Simulation summary

PET-MAD-S 1.6 (machine-learned potential) predicts that CsCl-type LiHg [Pm-3m] has a longitudinal speed of sound in a polycrystal of 2.346 km/s, a transverse speed of sound in a polycrystal of 1.152 km/s and an elastic Debye temperature of 147.2 K. MACE-MPA-0 (machine-learned potential) predicts that CsCl-type CaHg has a longitudinal speed of sound in a polycrystal of 2.749 km/s, a transverse speed of sound in a polycrystal of 1.572 km/s and an elastic Debye temperature of 172.3 K. MEAM (force field) gives B20 PtAl [P213] a longitudinal speed of sound in a polycrystal of 5.006 km/s, a transverse speed of sound in a polycrystal of 2.412 km/s and an elastic Debye temperature of 331.1 K. MACE-MPA-0 (machine-learned potential) gives ordered Ba0.25Ca0.75 [Fm-3m] a longitudinal speed of sound in a polycrystal of 3.124 km/s, a transverse speed of sound in a polycrystal of 1.637 km/s and an elastic Debye temperature of 151.7 K. vdW-DF-cx gives antifluorite dimagnesium stannide [Fm-3m] (at the lattice parameters of Mg2Pb) a longitudinal speed of sound in a polycrystal of 4.763 km/s, a transverse speed of sound in a polycrystal of 2.886 km/s and an elastic Debye temperature of 315.7 K. Experiment gives unstrained Mg2Sn (Fm-3m) a Debye temperature of 340 K (from elastic constants, from measured elastic constants). MACE-MPA-0 (machine-learned potential) gives antiperovskite Sc3BPb a longitudinal speed of sound in a polycrystal of 4.954 km/s, a transverse speed of sound in a polycrystal of 3.151 km/s and an elastic Debye temperature of 376.3 K. PBEsol predicts that PtAu [P-6m2] has a longitudinal speed of sound in a polycrystal of 3.848 km/s, a transverse speed of sound in a polycrystal of 1.655 km/s and an elastic Debye temperature of 221.0 K. LDA+SOC predicts that half-Heusler NbRuSb [F-43m] has a longitudinal speed of sound in a polycrystal of 5.587 km/s, a transverse speed of sound in a polycrystal of 2.788 km/s and an elastic Debye temperature of 350.4 K.